ordered Sn0.125Si0.375Ge0.5 (space group P-43m) was studied in PBEsol, where its calculated width of the largest electronic gap close to EF equals 0.239 eV and its calculated E_gap (HOMO-LUMO) equals 0.239 eV.
LuCaNa3Se4 (space group P-43m) was studied in PW91, where its calculated width of the largest electronic gap close to EF equals 2.434 eV and its calculated E_gap (HOMO-LUMO) equals 2.434 eV.
An aluminum-on-silicon substitution (Al_{Si}) in β-Si3N4 (1 in every 12 substituted) was studied in LDA (remark: doubtful: the moment doesn't fit the electron count, so bands are partly filled on this k-mesh), where its calculated width of the largest electronic gap close to EF equals 3.991 eV and its calculated E_gap (HOMO-LUMO) equals 0.000 eV. Experiment gives undoped Si3N4 (amorphous) a band gap of 5.0 eV (298 K).
Within r²SCAN+rVV10, neutral interstitial oxygen (O_{i}) in MoWS2Se2 (space group P3m1) (supercell size: 36 atoms) is found to have a calculated width of the largest electronic gap close to EF of 0.225 eV and a calculated E_gap (HOMO-LUMO) of 0.225 eV. Measurements on MoWS2Se2 (alloy, P63/mmc) find an optical gap of 1.74 eV (nanostructure, UV-Vis absorbance).
Within PBEsol, the neutral lead self-interstitial (Pb_{i}) in ordered PbS0.5Se0.5 (space group R-3m) (supercell size: 28 atoms) is found to have a calculated width of the largest electronic gap close to EF of 0.234 eV and a calculated E_gap (HOMO-LUMO) of 0.234 eV. Measurements on undoped PbS0.5Se0.5 (alloy, Fm-3m) find a band gap of 0.33 eV (300 K).
A selenium-on-phosphorus substitution (Se_{P}) (site 2 of 2) in In3P2As (space group P3m1) (1 in every 8 substituted) was studied in r²SCAN+D4, where its calculated width of the largest electronic gap close to EF equals 0.469 eV and its calculated E_gap (HOMO-LUMO) equals 0.000 eV.
A germanium-on-antimony substitution (Ge_{Sb}) in trigonal Cs3Sb2Br9 (1 in every 4 substituted) was studied in PBE+D3(BJ) (remark: doubtful: the moment doesn't fit the electron count, so bands are partly filled on this k-mesh), where its calculated width of the largest electronic gap close to EF equals 1.735 eV and its calculated E_gap (HOMO-LUMO) equals 0.000 eV. Experiment gives undoped Cs3Sb2Br9 (layered vacancy-ordered perovskite, P-3m1) an optical gap of 2.31 eV (powder, UV-vis reflectance).
Within PBEsol, Zn3BeS3Se (space group R3m) is found to have a calculated width of the largest electronic gap close to EF of 1.836 eV and a calculated E_gap (HOMO-LUMO) of 1.836 eV.